{"compound": "TiZn₂ON₂", "space_group": "P6₃mc", "method": "r2SCAN", "volume [Å3/atom]": 11.9}
{"compound": "beta-SeO₂", "method": "r2SCAN+rVV10", "volume [Å3/atom]": 13.9, "observed": "SeO2 (P42/mbc): volume = 14.65 Å³/atom (173 K, diffraction)"}
{"compound": "In₂Rb₄S₅", "space_group": "P1̄", "method": "r2SCAN+rVV10", "volume [Å3/atom]": 31.1}
{"compound": "BiCdPt", "space_group": "F4̄3m", "method": "r2SCAN", "volume [Å3/atom]": 23.5}
{"compound": "Ti8O13", "space_group": "R-3", "method": "r2SCAN", "volume [Å3/atom]": 11.4}
{"compound": "monticellite (MgCaSiO₄)", "space_group": "Pnma", "method": "r2SCAN", "volume [Å3/atom]": 12.1, "observed": "volume = 12.24 Å³/atom (diffraction)"}
{"compound": "Ga₂Sr₃O₆", "space_group": "R3", "method": "r2SCAN", "volume [Å3/atom]": 16.3}
{"compound": "Hg₂MgTe₃", "space_group": "Imm2", "method": "r2SCANh", "volume [Å3/atom]": 34.6}